Simulation summary

| Formula | Symmetry | System | Method | Remark | Theoretical least direct gap [eV] | measured |
|---|---|---|---|---|---|---|
| Tl2TeBr6 | P4/mnc | - | DFT-LDA | - | 2.06 | optical gap 2.06 eV (optical) |
| Ca2Ge | Pnma | on the r2SCAN structure | an optimally tuned hybrid with spin-orbit coupling | - | 0.71 | - |
| chalcopyrite FeAgSe2 | - | - | rVV10 | - | 0.40 | - |
| hafnium germanate | I4_1/a | - | revTPSS | - | 4.30 | - |
| β-uranium(VI) oxide | - | - | HSE06+D3 | it relaxed far from the starting structure | 3.40 | band gap 2.17 eV (experimental value quoted from Idriss) |
| chalcopyrite cadmium silicon phosphide | - | - | r2SCAN0 | - | 2.79 | smallest direct gap 2.71 eV (chalcopyrite, 90 K, thermoreflectance) |
| AgIO3 | Pca21 | on the r2SCAN+rVV10 structure | r2SCANh | - | 3.60 | band gap 3.4 eV (approximate value) |
| cesium tin iodide | Pnma | on the r2SCAN+rVV10 structure | B3LYP | it relaxed far from the starting structure | 1.59 | - |
| CaAlSiN3 | Cc | - | r2SCAN0 | - | 5.79 | CaAlSiN3 (orthorhombic, Cmc21): band gap 4.91 eV |
| Th2Se5 | Pbcn | - | HSE | - | 1.54 | - |
| 2H-molybdenum diselenide | - | - | revTPSS | - | 1.51 | smallest direct gap 1.55 eV (single crystal, 300 K, A exciton transition energy, exciton binding not added, piezoreflectance) |
| wurtzite cadmium selenide | - | - | B3LYP | - | 1.57 | band gap 1.74 eV (α, 298 K) |
| Cd4P2I3 | Pbca | - | PBE+D3 | - | 1.56 | - |
| ThBa3Se7 | Imm2 | on the r2SCAN+rVV10 structure | HSE | - | 1.78 | - |
| potassium sulphide | Fm-3m | on the r2SCAN+rVV10 structure | HSE | - | 3.57 | - |
| Cu2MgSiS4 | Pmn21 | on the r2SCAN structure | CAM-B3LYP | - | 5.97 | band gap 3.2 eV (orthorhombic) |
| K3B6O10Br | R3m | on the r2SCAN structure | an optimally tuned hybrid with spin-orbit coupling | - | 8.95 | - |
| macedonite (PTO) | - | - | r2SCAN0 | - | 5.05 | - |
| Li6Rb5B11O22 | C2 | on the r2SCAN structure | an optimally tuned hybrid with spin-orbit coupling | - | 8.48 | - |
| Rb2Zn3Se4O12 | P2_1/c | - | B3LYP | - | 6.00 | - |
| lanthanum vanadate | P2_1/c | on the r2SCAN structure | HISS | - | 5.98 | - |
| wurtzite gallium nitride | P6_3mc | on the r2SCAN structure | G0W0@r2SCAN | - | 3.52 | band gap 3.4 eV (2H) |
| K2FeGe3Se8 | P21 | - | MS2 | - | 1.23 | band gap 1.95 eV (monoclinic) |
| SnAu2K2S4 | P-1 | - | PBE+D3 | - | 1.85 | - |
| Mn3Ta2O8 | I41/a | - | rVV10 | - | 1.50 | - |
| ferroelectric strontium bismuth niobate | - | - | r2SCAN0 | - | 4.71 | band gap 3.43 eV (orthorhombic) |
| monoclinic strontium aluminate | - | - | PBE0 | - | 6.77 | optical gap 6.5 eV (onset of fundamental absorption in VUV spectra) |
| B1 barium oxide | - | - | vdW-DF3-opt2 | - | 1.94 | smallest direct gap 3.98 eV (NaCl type, single crystal, 2 K, direct gap at X point) |
| tetragonal Na3PS4 | P-421c | - | HSE06+D3 | - | 3.29 | band gap 4.05 eV (powder, UV-vis diffuse reflectance) |
| sillenite-type bismuth silicon oxide | - | on the r2SCAN structure | evGW0 | - | 4.26 | - |
| Ag5SbS4 | Cmc21 | on the r2SCAN structure | DD-r2SCANH with spin-orbit coupling | - | 1.67 | band gap 1.62 eV (stephanite, powder, diffuse reflectance spectroscopy) |
| CdCl2-type cobalt(II) chloride | R-3m | on the r2SCAN+U+rVV10 structure | HISS | - | 5.32 | optical gap 3.35 eV (single crystal, charge-transfer absorption edge) |